Formula, Space group, Theory, Remark, Result, experiment
ordered Ga0.25Al0.75As0.25Sb0.75, "P3m1, No. 156", PET-OMAD-S (machine-learned potential), without LO-TO splitting, highest zone-center phonon frequency 344 cm-1, -
In3AlBi4, P-43m, r2SCAN meta-GGA, -, calculated band gap 0.0 eV, -
C15 TaV2, "Fd-3m, No. 227", r2SCAN meta-GGA, -, volume 15 Å³/atom, volume = 15.29 Å³/atom (diffraction)
Cs2SnF3Br, I4mm, GGA-PBEsol, -, volume 29 Å³/atom, -